r2SCAN+rVV10 predicts that HgGaBSe4 in Pc, #7 (remark: without LO-TO splitting) has a maximum zone-center phonon frequency (no LO-TO splitting) of 598 cm-1.

DFT-r2SCAN gives Li2PoO3 in C2/c, #15 (remark: without LO-TO splitting) a maximum zone-center phonon frequency (no LO-TO splitting) of 592 cm-1.

r2SCAN+rVV10 gives NaAuTe2 in P4/mbm, #127 (remark: without LO-TO splitting) a maximum zone-center phonon frequency (no LO-TO splitting) of 178 cm-1.

r2SCAN+rVV10 predicts that lead bromochloride in P4/nmm, #129 (remark: without LO-TO splitting) has a maximum zone-center phonon frequency (no LO-TO splitting) of 233 cm-1.

DFT-PBEsol gives Li3NbO4 in Pmn21 (remark: without LO-TO splitting) a maximum zone-center phonon frequency (no LO-TO splitting) of 814 cm-1.

DFT-r2SCAN gives zinc tetracyanonickelate in I-4m2, #119 (remark: without LO-TO splitting) a maximum zone-center phonon frequency (no LO-TO splitting) of 2262 cm-1. In experiments on ZnNi(CN)4 (P42/mcm), the highest zone-centre phonon is 2214 cm⁻¹ (powder, Raman spectroscopy).

DFT-r2SCAN predicts that molybdenum trioxide in Pc, #7 (remark: without LO-TO splitting) has a maximum zone-center phonon frequency (no LO-TO splitting) of 1022 cm-1. In experiments on MoO3 (α, orthorhombic, Pnma), the highest zone-centre phonon is 995 cm⁻¹ (powder, Raman-active modes only, Raman scattering).

DFT-r2SCAN predicts that Na11Te4F3 in I-4m2, #119 (remark: without LO-TO splitting) has a maximum zone-center phonon frequency (no LO-TO splitting) of 298 cm-1.